tetragonal CoCu₂ (I4/mmm, no. 139), applied [001]–[100] shear of +3.6%
functional: DFT-PBE
DOS within ~0.2 eV of E_F: 0.774 states/eV per atom
avg. Fermi velocity v_F: 3.693 10⁵ m/s
spin polarization P close to the Fermi level: -61.58 %
max. atomic spin moment m_s: 1.603 Bohr magnetons

orthorhombic LaHfNO₂ (Pmma, no. 51)
functional: DFT-PBEsol
theoretical smallest direct gap: 1.297 eV
experimental value: LaHfNO2 (Pnma): band gap = 3.35 eV

HfWO5 (Pm)
functional: PET-OMat-S (machine-learned potential)
remark: without LO-TO splitting
highest-frequency Γ mode without LO–TO splitting: 856 1/cm

M-YTaO4 (C2/c)
functional: DFT-PBE
theoretical band gap: 4.1 eV
experimental value: optical gap = 5.0 eV (single crystal, absorption edge from Tauc plots of polarized transmittance)